At the PBEsol+U level, a sheet of CrOCl in Pmmn (1 layer) shows an IP of 6.67 eV.
Experimentally, SiO2 (amorphous) has an ionisation energy of 9.4 eV. According to HSE06@PBE, alpha-cristobalite silicon(IV) oxide(001) surface in P4_12_12 (15.8-Å-thick slab) has an IP of 9.47 eV.
At the r2SCAN meta-GGA level, t-zirconium(IV) oxide(100) surface (10.9-Å-thick slab) shows an IP of 6.09 eV.
At the HSE06 hybrid DFT level, In2SbBi(11-20) surface in R3m (7.2-Å-thick slab) shows an IP of 4.67 eV.
Measurements on TiO2 (P42/mnm) find an ionisation energy of 7.57 eV (single crystal, (001) face, UPS work function plus XPS valence-band edge). According to PBEsol+U, the (001) surface of TiO2 in Pnma (18.0 Å film) has an IP of 6.58 eV.
According to DFT (PBE), a 2D sheet of Re3Te2Se2Br in P-1 (1L) has an IP of 5.81 eV.
As measured, MgO (Fm-3m) has an ionisation energy of 6.7 eV (MIES). At the DFT (PBE) level, the (110) surface of MgO in Fm-3m (9.0 Å film) shows an IP of 4.68 eV.
At the DFT-LDA level, ordered ZnS0.75Se0.25(11-20) surface in P3m1 (5.7-Å-thick slab) shows an IP of 6.30 eV.